Calculated properties

SevenNet-l3i5 (machine-learned potential) gives pyrochlore Y2Hf2O7 in Fd-3m a volume of 13.2 Å³/atom.

PET-OMat-S (machine-learned potential) predicts that monoclinic NbVO$_5$ in P2/m, #10 has a volume of 16.8 Å³/atom.

MACE-MPA-0 (machine-learned potential) predicts that orthorhombic aluminum niobate (AlNbO$_4$) in Cmmm, #65 has a volume of 10.7 Å³/atom.

DFT (PBEsol) gives monoclinic TaPO$_5$ in C2/c, #15 a volume of 12.9 Å³/atom. Experimentally, TaPO5 (P21/c) has a volume of 14.08 Å³/atom (diffraction).

MACE-MPA-0 (machine-learned potential) gives GeHf2O6 in C222 a volume of 22.2 Å³/atom.

PBE+D3(BJ) predicts that orthorhombic MoWSe$_4$ in Pmmn, #59 has a volume of 19.8 Å³/atom.

PET-OMAD-S (machine-learned potential) predicts that rhombohedral ZnGeCSe in R3m, #160 has a volume of 16.3 Å³/atom.

SCAN gives trigonal TiMgCs$_2$Br$_6$ in P$\bar{3}$m1, #164 a volume of 32.5 Å³/atom.

PET-MAD-S 1.6 (machine-learned potential) gives fcc silver a volume of 17.5 Å³/atom. As measured, it has a volume of 16.87 Å³/atom (diffraction).

rev-vdW-DF2 predicts that Cu2ZnSnSe2S2 in P1 has a volume of 22.2 Å³/atom.

DFT (PBE) predicts that monoclinic Mg$_2$STe in Cm, #8 has a volume of 28.2 Å³/atom.

DFT (PBEsol) gives monoclinic TiGe$_3$O$_8$ in P2, #3 a volume of 9.5 Å³/atom.

DFT (PBE) gives monoclinic Sn$_2$PbCd$_3$S$_6$ in Pm, #6 a volume of 23.5 Å³/atom.

DFT (PBE) predicts that Li2Zn2AsP in P-4m2 has a volume of 16.8 Å³/atom.

DFT (LDA) gives monoclinic SnTiSe$_4$ in C2/m, #12 a volume of 23.1 Å³/atom.

DFT (PBEsol) predicts that Heusler Ni$_2$MnSb has a volume of 13.3 Å³/atom. Measurements on it find a volume of 13.50 Å³/atom (diffraction).

PET-OMat-S (machine-learned potential) predicts that triclinic Li$_6$Sb$_2$Se$_5$S in P1, #1 has a volume of 23.0 Å³/atom.

SevenNet-0 (machine-learned potential) predicts that CuGaSe2 in P4/mmm has a volume of 18.8 Å³/atom. Experimentally, CuGaSe2 (I-42d) has a volume of 21.76 Å³/atom (293 K, diffraction).

DFT (PBEsol) predicts that cubic Cs$_8$N$_2$BrCl in F$\bar{4}$3m, #216 has a volume of 63.9 Å³/atom.

DFT (LDA) gives In2GaB2AlAs6 in Cm a volume of 20.4 Å³/atom.

DFT (r2SCAN) gives GaAl4As5 in Cm a volume of 22.9 Å³/atom.

PET-OMat-S (machine-learned potential) predicts that monoclinic Li$_2$Sb$_2$Se$_3$S in Pm, #6 has a volume of 23.8 Å³/atom.

DFT (PBE) gives monoclinic Cd$_3$MgO$_4$ in Cm, #8 a volume of 15.6 Å³/atom.

DFT (LDA) gives orthorhombic SnZnCa$_2$ in Amm2, #38 (remark: doubtful: it relaxed to a cell whose proportions differ from the given one's by over 8%) a volume of 25.7 Å³/atom.